| Crystal | Space group | Case | Theory | Result | lab value |
|---|---|---|---|---|---|
| CdZn3S3Te | R3m | - | HSE06 | a 8.112 Å; cell length c 9.854 Å | - |
| AlCoCuTi | F-43m, #216 | W-for-Ti substitution (WTi), 1-in-8 replacement | r²SCAN | a 5.881 Å; doped-site bond distance d_avg, averaged over the 8 nearest neighbours 2.534 Å; change in average atomic volume 0.087 % | - |
| CoCuIn3 | P3m1, #156 | - | r²SCAN | a 4.426 Å; cell length c 5.328 Å; D_calc 8.576 g/cm³; mean NN distance 2.623 Å; separation of the closest pair of atoms 2.609 Å | - |
| filled β-Mn-type Mo3NPt2 | - | In-for-Mo substitution (InMo), 1-in-12 replacement | r²SCAN | a 6.898 Å; doped-site bond distance d_avg, averaged over the 2 nearest neighbours 2.472 Å; change in average atomic volume 1.907 % | - |
| Fe3Si | Fm-3m | Ta substituting for Fe (next to 4 Fe and 4 Si), 1 in 24 | r²SCAN | a 5.672 Å; doped-site bond distance d_avg, averaged over the 8 nearest neighbours 2.575 Å; change in average atomic volume 2.748 % | - |
| C6Ti3VZr2 | P4/mmm, #123 | Ta-for-Zr substitution (Ta_Zr), 1-in-8 replacement | r²SCAN | a 3.148 Å; cell length c 13.22 Å; doped-site bond distance d_avg, averaged over the 6 nearest neighbours 2.198 Å; change in average atomic volume -0.844 % | - |
| K2PbSeTe | P-1, #2 | Ge-for-Pb substitution (GePb), 1-in-6 replacement | HSE06 | a 9.386 Å; lattice parameter b 4.538 Å; cell length c 9.864 Å; average nearest-neighbor distance at the doped site 2.407 Å; change in average atomic volume -2.054 % | - |
| pyrochlore Ca2O7Ta2 | - | - | r²SCAN | a 10.43 Å | a = 10.37 Å (diffraction) |
| Al5GaN3P3 | P3m1, #156 | In-for-Ga substitution (InGa), 1-in-4 replacement | r²SCAN | a 3.488 Å; cell length c 17.23 Å; doped-site bond distance d_avg, averaged over the 4 nearest neighbours 2.409 Å; change in average atomic volume 1.102 % | - |
| VMnAl2 | P4/mmm | Re substituting for Mn, 1 in 8 | PBEsol | a 2.666 Å; cell length c 7.614 Å; doped-site bond distance d_avg, averaged over the 12 nearest neighbours 2.650 Å; change in average atomic volume 1.050 % | - |
| Sr2Mg4SnGe3 | P-4m2 | - | r²SCAN | a 4.606 Å; cell length c 11.50 Å | - |
| CSnY2 | R-3m, #166 | - | r²SCAN | a 3.635 Å; cell length c 23.57 Å | - |
| BaCuScSe3 | Cmcm, #63 | Br-for-Se substitution (BrSe) (4-fold site), 1-in-18 replacement | r²SCAN | a 4.065 Å; lattice parameter b 14.00 Å; cell length c 10.27 Å; doped-site bond distance d_avg, averaged over the 4 nearest neighbours 2.849 Å; change in average atomic volume 0.860 % | - |
| CdSSe2Zn2 | Cm, #8 | - | HSE06 | a 7.052 Å; lattice parameter b 4.070 Å; cell length c 9.989 Å; D_calc 5.018 g/cm³; mean NN distance 2.436 Å; average distance from Se to its 4 nearest neighbors 2.503 Å | - |
| Heusler Co2FeGa | - | Pt-for-Fe substitution (PtFe), 1-in-8 replacement | PBEsol | a 5.665 Å; doped-site bond distance d_avg, averaged over the 8 nearest neighbours 2.503 Å; change in average atomic volume 1.508 % | - |
| RhY3Zn2 | P4/mmm, #123 | - | r²SCAN | a 3.517 Å; cell length c 10.54 Å | - |
| Al4Cr3 | I4/mmm, #139 | - | PBEsol | a 2.992 Å; cell length c 20.68 Å; D_calc 4.734 g/cm³; mean NN distance 2.520 Å; separation of the closest pair of atoms 2.431 Å | - |
| Ba2O9V5 | P4/mmm, #123 | N-for-O substitution (N_O) (site 4 of 4), 1-in-18 replacement | r²SCAN | a 3.924 Å; cell length c 11.73 Å; doped-site bond distance d_avg, averaged over the 3 nearest neighbours 1.888 Å; change in average atomic volume 0.252 % | - |
| 2H-S2Ta | - | Hf-for-Ta substitution (HfTa), with 4.17% hafnium | r2SCAN+D3(BJ) | a 3.330 Å; cell length c 12.10 Å; doped-site bond distance d_avg, averaged over the 6 nearest neighbours 2.525 Å; change in average atomic volume 0.622 % | - |
| CaNi2O6Ru | R3, #146 | In-for-Ru substitution (InRu), 1-in-4 replacement | r²SCAN | a 5.170 Å; cell length c 13.90 Å; doped-site bond distance d_avg, averaged over the 6 nearest neighbours 2.154 Å; change in average atomic volume -0.218 % | - |
| AgCuF6 | R-3, #148 | Au-for-Cu substitution (AuCu), 1-in-4 replacement | r²SCAN | a 5.136 Å; cell length c 13.73 Å; doped-site bond distance d_avg, averaged over the 6 nearest neighbours 1.907 Å; change in average atomic volume 4.721 % | - |
| zinc-blende HgSe | F-43m, #216 | Be-for-Hg substitution (BeHg), 1-in-16 replacement | r²SCAN | a 6.113 Å; doped-site bond distance d_avg, averaged over the 4 nearest neighbours 2.287 Å; change in average atomic volume -3.364 % | - |
| Cr3Pt5 | Cmmm | - | r²SCAN | a 7.495 Å; lattice parameter b 7.938 Å; cell length c 3.986 Å; D_calc 15.84 g/cm³; mean NN distance 2.685 Å; average distance from Pt to its 12 nearest neighbors 2.763 Å | - |
| chalcopyrite CuInS2 | - | W-for-In substitution (WIn), 1-in-10 replacement | r²SCAN | a 5.497 Å; cell length c 11.13 Å; doped-site bond distance d_avg, averaged over the 4 nearest neighbours 2.312 Å; change in average atomic volume -0.855 % | - |
| pyrite-type N2Pd | - | Li-for-Pd substitution (LiPd), 1-in-16 replacement | r²SCAN | a 5.038 Å; doped-site bond distance d_avg, averaged over the 6 nearest neighbours 2.256 Å; change in average atomic volume 1.361 % | - |
| monoclinic InNbO4 | - | - | HSE06 | a 4.843 Å; lattice parameter b 5.791 Å; cell length c 5.140 Å | a = 4.843, b = 5.771, c = 5.149 Å (powder X-ray diffraction at ambient conditions, on the paper's own axes) |
| Al2Ga3N6Sc | R3, #146 | - | r²SCAN | a 5.591 Å; cell length c 15.25 Å | - |
| CuS3ScSn | Cmc2_1, #36 | Cl-for-S substitution (ClS) (next to 1 Cu, 2 Sc and 1 Sn), with 8.33% chlorine | r²SCAN | a 3.797 Å; lattice parameter b 13.15 Å; cell length c 9.853 Å; doped-site bond distance d_avg, averaged over the 4 nearest neighbours 2.815 Å; change in average atomic volume 0.526 % | - |
| Heusler GeLiNi2 | - | Cu-for-Ni substitution (CuNi), 1-in-16 replacement | r²SCAN | a 5.629 Å; doped-site bond distance d_avg, averaged over the 8 nearest neighbours 2.455 Å; change in average atomic volume 0.664 % | - |
| Ge2Ni2U | I4/mmm, #139 | - | PBEsol | a 4.006 Å; cell length c 9.594 Å | a = 4.106, c = 9.464 Å (diffraction) |
| InSb5Te9 | Cm | - | HSE06+D3 | a 20.63 Å; lattice parameter b 4.255 Å; cell length c 14.10 Å; D_calc 6.472 g/cm³; mean NN distance 2.978 Å; conventional unit cell angle β 129.1 deg | - |
| Al3P2Sb | P-4m2, #115 | As-for-P substitution (AsP) (site 1 of 2), 1-in-16 replacement | r²SCAN | a 4.047 Å; cell length c 17.09 Å; doped-site bond distance d_avg, averaged over the 4 nearest neighbours 2.472 Å; change in average atomic volume 0.446 % | - |